[DFT (PBE)] antiperovskite Mn3ZnC in Pm-3m: cell volume per atom = 11.6 Å^3/atom
[rev-vdW-DF2] rhombohedral GeBiSbS4 in R3m: cell volume per atom = 23.7 Å^3/atom
[EAM (force field)] hexagonal MoAl5 in P6_322: cell volume per atom = 17.0 Å^3/atom; vs lab value: volume = 15.43 Å³/atom (diffraction)
[Stillinger-Weber (force field)] hexagonal GaN, -0.75% biaxial strain in the (0001) plane: cell volume per atom = 11.4 Å^3/atom; vs lab value: unstrained GaN (P63mc): volume = 11.52 Å³/atom (diffraction)
[DFT (PBE)] orthorhombic ordered Na0.5Li0.5O4Cl in Amm2: cell volume per atom = 13.7 Å^3/atom
[MEAM (force field)] rhombohedral Fe3Co4 in R-3m, +1.6% uniaxial strain along [11-20]: cell volume per atom = 11.6 Å^3/atom
[rev-vdW-DF2] orthorhombic Sn2SbNbO6 in Pmm2: cell volume per atom = 16.0 Å^3/atom
[r2SCAN+rVV10] NbW2MoSe8 in Pmm2: cell volume per atom = 21.1 Å^3/atom